Simulation summary

tetragonal GdSF [P4/nmm], Li$_{i}^{0}$ center, calculated in a cell of 24 atoms by HSE (remark: doubtful) => largest single-site spin moment (m$_{max}$) 6.871 Bohr magnetons
trigonal HfSnS$_{4}$ [P3m1], La$_{Hf}$ center (site 1 of 2), 1-in-6 replacement by rVV10 => calculated gap between the highest occupied and lowest unoccupied levels 0.000 eV
trigonal BaLa$_{2}$Se$_{3}$ [P-3m1], (10-10) slab, 11.3 Å thin film by PET-MAD-S 1.6 (machine-learned potential) => specific surface energy 1.13 J/m²
chalcopyrite ZnSiAs$_{2}$ [I-42d], Ti$_{Si}$ center, Ti doping level: 25% by PBEsol+U => calculated largest E$_{g}$ near the Fermi energy 0.676 eV, calculated gap between the highest occupied and lowest unoccupied levels 0.676 eV [experiment: undoped ZnSiAs2 (I-42d): band gap = 1.7 eV]
Sc7AlN8 [Pmmm], P substituting for N (site 1 of 4), 1 in 16 by SOGGA => calculated gap between the highest occupied and lowest unoccupied levels 0.000 eV
PdCl$_{2}$, Pd$_{Cl}^{0}$ center in a sheet, calculated in a cell of 36 atoms by r²SCAN (remark: doubtful) => electron affinity 5.85 eV
zinc-blende BAs, (110) slab, 16.9 Å thin film by LDA (remark: doubtful: it includes the strain energy of another functional's geometry) => specific surface energy 1.85 J/m²
tetragonal ordered Hf$_{0.25}$Ti$_{0.75}$In$_{0.5}$Al$_{0.5}$ [I4mm] by PET-OMAD-S (machine-learned potential) => bulk elastic modulus 106 GPa
Ta2WVS8 [Imm2, orthorhombic], neutral S vacancy (Vac_S) (site 2 of 4), calculated in a cell of 24 atoms by PBEsol+DMFT => long-time d-shell moment in the paramagnet (maximum over sites) 0.371 Bohr magnetons, largest instantaneous d-shell moment m$_{inst}$ 1.853 Bohr magnetons
rock-salt RbBr, O$_{Br}$ center, 1-in-16 replacement by HSE (remark: doubtful: the cells may be in different spin or electronic states, so their differences needn't come from the stated change) => calculated largest E$_{g}$ near the Fermi energy 3.469 eV, calculated gap between the highest occupied and lowest unoccupied levels 3.469 eV [experiment: undoped RbBr (NaCl structure, Fm-3m): band gap = 7.2 eV]
monoclinic PbS [P2$_{1}$/m], (010) slab, 4.0 Å thin film by WC => VBM depth below vacuum 4.68 eV [experiment: PbS (Fm-3m): ionisation energy = 5 eV (photoemission threshold)]
chalcopyrite ZnGeAs$_{2}$, Sn$_{Ge}$ center, 1-in-8 replacement by N12 => calculated gap between the highest occupied and lowest unoccupied levels 0.158 eV
orthorhombic MoPAs [Cmc2$_{1}$], (010) slab, 5.7 Å thin film by r²SCAN => specific surface energy 1.04 J/m²
orthorhombic Na$_{3}$NbS$_{2}$Se$_{2}$ [Fmm2], P$_{Se}$ center, 1-in-8 replacement by r²SCAN => net spin magnetic moment per cell 1 Bohr magnetons, largest single-site spin moment (m$_{max}$) 0.267 Bohr magnetons
tetragonal SrRh$_{2}$SiAs [I4mm], (100) slab, 8.2 Å thin film by GGA-PBEsol => work function Φ 3.97 eV
tetragonal Pd$_{2}$AuSn [P4/mmm], V$_{Pd}^{0}$ center (next to 4 Au, 4 Pd and 4 Sn), vs. pure elements, 32 atoms/cell by GGA-PBEsol => ΔE$_{f}$ 1.00 eV